Calculated properties

[DFT-PBE] fluorite CdF2 [Fm-3m]: volume = 13.7 Å³ per atom [lab value: volume = 13.03 Å³/atom (diffraction)]
[DFT-PBE] CdInAlO4 [R3m], +1% uniaxial strain along [0001]: volume = 12.7 Å³ per atom
[PET-OMAD-S (machine-learned potential)] VPt2Si3 [Pmc2_1], under biaxial strain of +1.2% in the (001) plane: volume = 14.3 Å³ per atom
[DFT-r2SCAN] BaCaTi2O6 [Pmm2]: volume = 12.3 Å³ per atom